Computed values

Crystal  Space group  Case  Functional  Result  expt.
Be2 Mn1 O7 Y2  P-42_1m  -  PBE+U  cell parameter a 7.376 Å; unit-cell edge length c 4.914 Å  -
TaSiC$_{2}$  P6$_{3}$mc  -  DFT-PBEsol  cell parameter a 3.190 Å; unit-cell edge length c 11.05 Å; calculated density 7.949 g cm⁻³; average nearest-neighbor distance ⟨d$_{NN}$⟩ 1.956 Å; distance from tantalum to the closest atom in its first coordination shell 2.042 Å; distance from Ta to its farthest first-shell neighbor 2.154 Å  -
sylvite (potassium chloride)  -  4 GPa  DFT-r2SCAN  cell parameter a 5.994 Å; calculated density 2.299 g cm⁻³; average nearest-neighbor distance ⟨d$_{NN}$⟩ 2.997 Å; distance from chlorine to the closest atom in its first coordination shell 2.997 Å; distance from Cl to its farthest first-shell neighbor 2.997 Å; relative volume change -13.40 %  KCl (Fm-3m) at ambient pressure: a = 6.29 Å (298 K); KCl (sylvite, Fm-3m) at ambient pressure: density 2 g/cm³ (specific gravity)
VBiCd$_{2}$O$_{6}$  Cmc2$_{1}$  -  PBE+U  cell parameter a 8.883 Å; unit cell dimension b 11.61 Å; unit-cell edge length c 5.706 Å  a = 8.644, b = 11.459, c = 5.646 Å (diffraction, on the paper's own axes)
AlGa$_{2}$In$_{3}$N$_{6}$  Cm  +0.5% strain applied along the [001] axis  DFT-PBE  cell parameter a 12.42 Å; unit cell dimension b 3.366 Å; unit-cell edge length c 8.114 Å; calculated density 6.031 g cm⁻³; average nearest-neighbor distance ⟨d$_{NN}$⟩ 2.017 Å; distance from nitrogen to the closest atom in its first coordination shell 1.911 Å  -
AgZr$_{2}$  I4/mmm  1.5 GPa  DFT-PBEsol  cell parameter a 3.193 Å; unit-cell edge length c 11.95 Å; calculated density 7.916 g cm⁻³; average nearest-neighbor distance ⟨d$_{NN}$⟩ 2.976 Å; ⟨d$_{NN}$⟩ (Zr site, 12-fold coordination) 3.083 Å  AgZr2 (I4/mmm) at ambient pressure: a = 3.246, c = 12.004 Å (diffraction)
ordered NiGe$_{0.5}$Si$_{0.5}$  Pmc2$_{1}$  (100) in-plane biaxial strain of -1%  DFT-PBE  cell parameter a 3.489 Å; unit cell dimension b 5.678 Å; unit-cell edge length c 5.202 Å; calculated density 7.029 g cm⁻³; average nearest-neighbor distance ⟨d$_{NN}$⟩ 2.313 Å; distance from silicon to the closest atom in its first coordination shell 2.286 Å  -
ordered GaP$_{0.25}$As$_{0.75}$  Pmm2  -  DFT-PBEsol  cell parameter a 3.962 Å; unit cell dimension b 7.932 Å; unit-cell edge length c 5.596 Å; calculated density 5.048 g cm⁻³; average nearest-neighbor distance ⟨d$_{NN}$⟩ 2.405 Å  -